Crystal & Symmetry & Case & lab value & Theory & Remark & Result \\
\hline
Cu8Ga & I4/mmm & - & - & PBEsol & - & formation energy per atom -0.05 eV atom⁻¹ \\
ordered Cd₀.₅Hg₀.₅Se & I4̄2d, No. 122 & - & - & HSE06 & - & theoretical minimum direct band gap 0.657 eV \\
Mg₅Ag intermetallic & R32, No. 155 & - & - & r2SCAN & - & intrinsic resistivity at 300 K 5.5 μΩ·cm \\
magnesium nitride & P6₃/mmc, No. 194 & -2.25% equibiaxial strain in (0001), other strain components zero & unstrained Mg3N2 (Ia-3): band gap 2.8 eV & LDA & - & theoretical minimum direct band gap 1.733 eV \\
WPt₂Ni₂ intermetallic & C2/m, No. 12 & - & - & SevenNet-0 (machine-learned potential) & doubtful: it relaxed to a cell whose proportions differ from the given one's by over 8% & bulk modulus 254 GPa \\
ordered Ta₀.₂₅Nb₀.₇₅Cr₂ & P4̄m2, No. 115 & - & - & PBEsol & - & formation energy per atom -0.05 eV atom⁻¹ \\
CaLaInSn intermetallic & F4̄3m, No. 216 & - & - & LDA & doubtful: it includes the strain energy of another functional's geometry & formation energy per atom -0.61 eV atom⁻¹ \\
Hf2InC & R3m & - & - & PBEsol & - & atomic volume 17.2 Å³/atom \\